Within TASK, α-TeO$_{2}$ (space group P4$_{1}$2$_{1}$2) (on the r2SCAN structure) is found to have a theoretical band gap of 4.08 eV. Experimentally, TeO2 (P41212) has an optical gap of 3.75 eV (α).
orthorhombic Al$_{2}$W$_{3}$O$_{12}$ was studied in HSEsol (remark: the highest polar mode's), where its TO phonon at Γ equals 1088 cm⁻¹.
orthorhombic Ba2SiO4 (space group Pnma) was studied in vdW-DF3-opt2, where its lattice constant a equals 7.499 Å, its lattice constant b equals 5.778 Å and its lattice constant c equals 10.215 Å. Experimentally, it has a = 7.507, b = 5.811, c = 10.22 Å (powder XRD, on the paper's own axes).
Within revTPSS, beta-FeB (space group Pnma) is found to have an elastic constant C33 of 559 GPa, an elastic constant C44 of 220 GPa and an elastic constant C66 of 230 GPa.
Within r2SCAN0, cubic perovskite KTaO$_{3}$ is found to have a highest phonon at Γ with LO-TO splitting of 827 cm⁻¹.
BiVO2(SeO3)2 (space group P21/c) was studied in HSE06+D3, where its formation energy equals -1.32 eV per atom.
berthierite (FeSb$_{2}$S$_{4}$) was studied in B3LYP, where its volume equals 26.0 Å³ per atom. In the lab, it shows a volume of 21.77 Å³/atom (diffraction).
natalyite (NaVSi$_{2}$O$_{6}$) was studied in rVV10, where its lattice constant a equals 9.761 Å, its lattice constant b equals 8.757 Å, its lattice constant c equals 5.331 Å and its cell angle β equals 106.26 degrees. When NaVSi2O6 (C2/c) is measured, a = 9.634, b = 8.741, c = 5.296 Å (on the paper's own axes).
Cs$_{2}$CdGe$_{3}$S$_{8}$ (space group P2$_{1}$2$_{1}$2$_{1}$) was studied in PBEsol, where its formation energy equals -0.71 eV per atom.
Within vdW-DF3-opt2, calcite-type VBO$_{3}$ is found to have a volume of 8.9 Å³ per atom. Measurements on it find a volume of 8.64 Å³/atom (diffraction).
chalcopyrite CuGaS$_{2}$ was studied in r2SCAN, where its formation energy equals -0.71 eV per atom.
Within QSGW with the vertex, Pb$_{2}$NbO$_{2}$(SeO$_{3}$)$_{2}$Cl (space group P2$_{1}$) (on the r2SCAN structure) is found to have a theoretical band gap of 4.66 eV. In the lab, Pb2NbO2(SeO3)2Cl (monoclinic) shows a band gap of 3.67 eV.
Within vdW-DF-cx, 1T-VSe$_{2}$ is found to have a bulk modulus of 44 GPa. In experiments on VSe2 (P-3m1), the bulk modulus is 46.5 GPa (1T trigonal, 300 K, high-pressure powder x-ray diffraction).
Pd2MnSn (space group Fm-3m) was studied in r2SCAN+D3, where its lattice constant a equals 6.354 Å. In the lab, Pd2MnSn (Fm-3m) shows a = 6.383 Å (polycrystal, X-ray diffraction).
zinc arsenide (ZnAs) (space group Pbca) (on the r2SCAN structure) was studied in HSE06 with spin-orbit coupling, where its theoretical least direct gap equals 1.39 eV.
cubic perovskite KNiF$_{3}$ was studied in AM05, where its elastic constant C33 equals 151 GPa, its elastic constant C44 equals 34.7 GPa and its elastic constant C66 equals 34.7 GPa.
Within RPBE, Pd$_{2}$Ga intermetallic (space group Pnma) is found to have a formation energy of -0.61 eV per atom. In the lab, it shows a formation enthalpy of -193.2 kJ/mol (powder, direct synthesis calorimetry).
La4FeSb2Se10 (space group Pbcm) was studied in RPBE (remark: in its own antiferromagnetic order), where its magnetic moment equals 0.00 μB per atom.
CoS2 (space group Pa-3) was studied in vdW-DF2, where its formation energy equals -0.35 eV per atom. In experiments on it, the formation enthalpy is -36.6 kcal/mol, or -0.529 eV/atom (pyrite, 298 K).
Within r2SCAN+rVV10, Sr$_{2}$Si$_{5}$N$_{8}$ (space group Pmn2$_{1}$) is found to have a lattice constant a of 5.697 Å, a lattice constant b of 6.817 Å and a lattice constant c of 9.317 Å.
Within G0W0 from PBE, rhombohedral B$_{4}$C (on the r2SCAN structure) is found to have a theoretical band gap of 2.54 eV. In experiments on it, the band gap is 2.0 eV (icosahedral).
Within BEEF-vdW, cubic Co$_{3}$O$_{4}$ is found to have an isotropic shear modulus of 80.5 GPa, an isotropic Young's modulus of 212 GPa, an isotropic Poisson's ratio of 0.317, an elastic constant C11 of 280 GPa, an elastic constant C12 of 149 GPa and an elastic constant C13 of 149 GPa. Experiment gives Co3O4 (Fd-3m) a shear modulus of 83.7 GPa (polycrystal, 295 K, resonant ultrasound spectroscopy), a Young's modulus of 219 GPa (polycrystal, 295 K, resonant ultrasound spectroscopy) and a Poisson's ratio of 0.308 (polycrystal, 295 K, resonant ultrasound spectroscopy).
delta-MoN (space group P6$_{3}$mc) was studied in vdW-DF3-opt2, where its elastic constant C33 equals 757 GPa, its elastic constant C44 equals 270 GPa and its elastic constant C66 equals 180 GPa.
cochromite (CoCr$_{2}$O$_{4}$) was studied in optB88-vdW, where its spin moment of Co equals 2.23 μB and its spin moment of Cr equals 2.32 μB.